Simulation summary

crystal	space group	system	method	remark	cell volume per atom [Å³ per atom]	measured
Al₂AsBi	R3m	-	r²SCAN	-	27	-
chalcopyrite-type zinc tin antimonide	-	-	PET-OMAD-S (machine-learned potential)	-	31	-
2H-copper aluminum dioxide	P6₃/mmc	-	CHGNet 0.3.0 (machine-learned potential)	-	10	volume 9.99 Å³/atom (diffraction)
ordered Cd₀.₅Zn₀.₅S	P4̄m2	-	PET-OMat-S+D3(BJ) (machine-learned potential)	-	22	-
CsRbPb2I6	P4/mmm	-	PBEsol	-	49	-
zirconium(IV) carbide	P6₃/mmc	-	r2SCAN+rVV10+SOC	-	13	ZrC (Fm-3m): volume 12.98 Å³/atom (298 K, diffraction)
rutile-type zirconium(IV) oxide	-	-	r²SCAN	-	13	ZrO2 (P21/c): volume 11.73 Å³/atom (298 K, diffraction)
cubic potassium metatantalate	-	-	LDA	-	12	volume 12.69 Å³/atom (298 K, diffraction)
ordered Hf₀.₅Ti₀.₅GeO₄	C222	-	MACE-MPA-0 (machine-learned potential)	-	12	-
Sn₃Cu₆Ag₆Sb	Pmm2	-1.5% (001) biaxial strain	PBEsol	-	16	-
ClF3	Cmc21	-	r2SCAN+rVV10	doubtful: it relaxed to a cell whose proportions differ from the given one's by over 8%	14	ClF3 (P21/c): volume 16.09 Å³/atom (diffraction)
NiBi2	C2/m	-1.6% biaxial strain in the (001) plane	PBE	-	24	-
ordered In₀.₅Al₀.₅P₀.₅As₀.₅	R3m	-1% (0001) biaxial strain	GFN1-xTB (tight binding)	-	23	-
CoNbSi₂	P4/mmm	-	PET-OMat-S (machine-learned potential)	-	13	-
ordered In₀.₅GaAl₀.₅O₃	R3	-	MACE-MPA-0+D3(BJ) (machine-learned potential)	-	10	-
AgCu4As3S4	Pm	at 2 GPa	PBE	-	19	-
ZrNF	F-43m	-	PBEsol	-	11	-
tetragonal tungsten silicide	-	-2.4% strain applied along the [110] axis	PET-OMAD-S (machine-learned potential)	-	13	unstrained WSi2 (I4/mmm): volume 13.48 Å³/atom (diffraction)
osmium	P6₃/mmc	-	r²SCAN	-	14	volume 13.98 Å³/atom (diffraction)
Sn₆CSi₃	Cm	-	PBEsol	-	25	-
ordered AlP₀.₅As₀.₂₅Sb₀.₂₅	Pmm2	-	r²SCAN	-	23	-
Sr2TiSnO6	I4/m	-	PBEsol	-	12	-
VWHf₂O₈	Cmmm	-	SevenNet-l3i5 (machine-learned potential)	-	12	-
TaLaP₂Cl₂	R3̄m	4 GPa	PBEsol	-	21	-
ordered Sc₀.₆Al₀.₄N	R3̄m	-1.5% (0001) biaxial strain	AM05	-	10	-
ordered AlP₀.₅As₀.₅	R3m	+1.5% (0001) biaxial strain	GFN1-xTB (tight binding)	-	22	-
MoZn₃N₄	Pm	-	WC	-	12	MoZn3N4 (Pmn21): volume 12.33 Å³/atom (295 K, diffraction)
SnAl₃	C2/m	-	WC	-	20	-
V₂FeAuO₇	C2	-	PBE	-	13	-
ordered AgTa₀.₅Nb₀.₅O₃	Fm3̄m	-	SevenNet-l3i5 (machine-learned potential)	-	13	-
VSi	Amm2	-	MACE-MPA-0 (machine-learned potential)	doubtful: it relaxed to a cell whose proportions differ from the given one's by over 8%	13	-
Zn₅MgSe₆	P3m1	+1.6% (101̄0) biaxial strain	CHGNet 0.3.0 (machine-learned potential)	-	25	-